{"formula": "Rb3FeH6", "sg": "Fm-3m", "xc": "DFT-r2SCAN", "largest spin moment on one atom [μB]": 0.991}
{"formula": "Mo3VSe8", "sg": "P-6m2", "xc": "r²SCAN+rVV10", "largest spin moment on one atom [μB]": 1.099}
{"formula": "Ba2PrRuO6", "sg": "P4/mmm", "case": "+4.5% uniaxial strain along [100]", "xc": "HLE17", "largest spin moment on one atom [μB]": 2.035, "lab value": "unstrained Ba2PrRuO6 (P21/c): ordered moment = 2.2 μB (for Pr, give or take 0.1, at 7 K, by neutron diffraction)"}
{"formula": "La2FeNiO6", "sg": "R-3", "xc": "DFT-HSE06", "largest spin moment on one atom [μB]": 2.238}
{"formula": "NdMgPO", "sg": "R-3m", "xc": "DFT-r2SCAN", "largest spin moment on one atom [μB]": 2.675}
{"formula": "Cs2FeBrF6", "sg": "I4/mmm", "case": "magnetic moments reversed on every other (001) plane", "xc": "N12-SX", "largest spin moment on one atom [μB]": 4.235}
{"formula": "MgMnF6", "sg": "Fm-3m", "case": "↑↑ spin arrangement", "xc": "DFT-PBEsol", "largest spin moment on one atom [μB]": 2.314}
{"formula": "RbMgCrF6", "sg": "P312", "xc": "DFT-HSE06", "largest spin moment on one atom [μB]": 2.397}
{"formula": "SrCoF6", "sg": "R-3m", "xc": "HISS", "remark": "doubtful: the run may have ended in a false, metastable or unconverged electronic or spin state", "largest spin moment on one atom [μB]": 2.890}
{"formula": "MnPtSe4", "sg": "C2/m", "xc": "PBEsol+SOC", "largest spin moment on one atom [μB]": 3.074, "largest orbital moment on one atom, in size [μB]": 0.027}
{"formula": "Rb2FeF5", "sg": "P4/mmm", "xc": "mBEEF", "largest spin moment on one atom [μB]": 4.236, "lab value": "Rb2FeF5 (Pnma): ordered moment = 3.5 μB (for Fe, 0 K, neutron diffraction)"}
{"formula": "SrOsF6", "sg": "R-3", "xc": "HISS", "largest spin moment on one atom [μB]": 1.270}
{"formula": "BaFeSO6", "sg": "P312", "xc": "M08-SO", "largest spin moment on one atom [μB]": 2.351}
{"formula": "K3CeAs2S8", "sg": "P21/c", "xc": "PBEsol+SOC", "largest spin moment on one atom [μB]": 0.770, "largest orbital moment on one atom, in size [μB]": 0.781}
{"formula": "Ca2V2O6F", "sg": "P1", "xc": "PBE+U", "largest spin moment on one atom [μB]": 0.990}
{"formula": "PrSeCl", "sg": "P4/nmm", "case": "lattice fixed to that of PrTeCl", "xc": "TASK", "largest spin moment on one atom [μB]": 1.924}
{"formula": "CrInTe4", "sg": "P2/m", "case": "uniaxial strain ∥ [010]: -1.5%", "xc": "DFT-HSE06", "largest spin moment on one atom [μB]": 3.358, "uniaxial stress, positive in tension [GPa]": -1.173}
{"formula": "RbNdS2", "sg": "R-3m", "xc": "DFT-HSE06", "remark": "doubtful: the run may have ended in a false, metastable or unconverged electronic or spin state", "largest spin moment on one atom [μB]": 2.836}
{"formula": "CrV2Te4", "sg": "C2/m", "xc": "DFT-HSE06", "largest spin moment on one atom [μB]": 3.229}
{"formula": "Pt2FeNi2Si2", "sg": "C2/m", "case": "↑↑ spin arrangement", "xc": "DFT-PBEsol", "largest spin moment on one atom [μB]": 1.815, "density of states within about 0.4 eV of the Fermi level [states/eV per atom]": 0.759, "spin polarisation near the Fermi level [%]": -33.68}
{"formula": "Li4CoSn2S7", "sg": "C2", "xc": "DFT-PBEsol", "largest spin moment on one atom [μB]": 2.123}
{"formula": "Ba2PbMnO6", "sg": "P-3m1", "case": "↑↑ spin arrangement", "xc": "SCAN0", "largest spin moment on one atom [μB]": 2.959}
{"formula": "CoPt3", "sg": "P4/nmm", "case": "lattice fixed to that of CoMn3", "xc": "HISS", "remark": "doubtful", "largest spin moment on one atom [μB]": 1.853, "lab value": "unstrained CoPt3 (Cu3Au type, Pm-3m): ordered moment = 1.64 μB (for Co, atomically ordered)"}
{"formula": "Ba2MnO3", "sg": "P-3m1", "case": "external pressure of 4 GPa", "xc": "optB86b-vdW", "largest spin moment on one atom [μB]": 4.426}
{"formula": "CuS2O7", "sg": "P-1", "xc": "DFT-PBEsol", "largest spin moment on one atom [μB]": 0.659}
{"formula": "Rb2MnFeC6N6", "sg": "Fm-3m", "case": "uniaxial strain ∥ [111]: -1%", "xc": "DFT-HSE06", "largest spin moment on one atom [μB]": 1.003}
{"formula": "V2Ti2O7", "sg": "Fd-3m", "case": "lattice fixed to that of Al2Ti2O7", "xc": "DFT-HSE06", "remark": "doubtful: two programs disagree under PBEsol", "largest spin moment on one atom [μB]": 1.921}
{"formula": "GdF3", "sg": "P63/mmc", "xc": "PBEsol+U+SOC", "largest spin moment on one atom [μB]": 6.806, "largest orbital moment on one atom, in size [μB]": 0.008}
{"formula": "KNiGaF6", "sg": "P312", "case": "spins 120° spiral", "xc": "HSEsol", "largest spin moment on one atom [μB]": 1.780}
{"formula": "KUF6", "sg": "R-3", "xc": "PBEsol+SOC", "largest spin moment on one atom [μB]": 0.840, "largest orbital moment on one atom, in size [μB]": 0.967}
{"formula": "Tl3MnCl5", "sg": "I4/mcm", "xc": "r²SCAN+rVV10", "largest spin moment on one atom [μB]": 4.376}
{"formula": "Ce2Se2BrCl", "sg": "P-4m2", "xc": "DFT-HSE06", "largest spin moment on one atom [μB]": 0.983}